{"compound": "Cd4TaNbN6", "space_group": "#5", "method": "LDA", "remark": "doubtful", "hole mass (harmonic mean over directions) [m_e]": 1.366}
{"compound": "Cd3Se2Te", "space_group": "#156", "method": "PET-OMat-S (machine-learned potential)", "energy of formation [eV per atom]": -0.6}
{"compound": "Mn3Si", "space_group": "#194", "method": "PBEsol", "remark": "not the ground state", "elastic constant C13 [GPa]": 116.8, "elastic constant C33 [GPa]": 425.6, "elastic constant C44 [GPa]": 52.14, "largest spin moment on one atom [μB]": 1.312, "Poisson's ratio (Hill average)": 0.354, "longitudinal speed of sound in a polycrystal [km/s]": 6.198, "expt.": "Mn3Si (Fm-3m): ordered moment 0.19 μB (single crystal, for Mn, single-crystal neutron diffraction)"}
{"compound": "MgSnTe2", "space_group": "R-3m", "method": "LDA", "energy of formation [eV per atom]": -0.5}
{"compound": "Cd2PbS2Te", "space_group": "#119", "method": "AK13", "mean electron mass [electron masses]": 0.72}
{"compound": "TaTiMo2", "space_group": "#12", "method": "PBEsol", "bulk modulus [GPa]": 215}
{"compound": "KNa2SbO4", "space_group": "#121", "method": "PBEsol", "volume [Å³ per atom]": 16}
{"compound": "Cd5HgSTe5", "space_group": "#156", "method": "HSE06", "theoretical band gap [eV]": 0.9}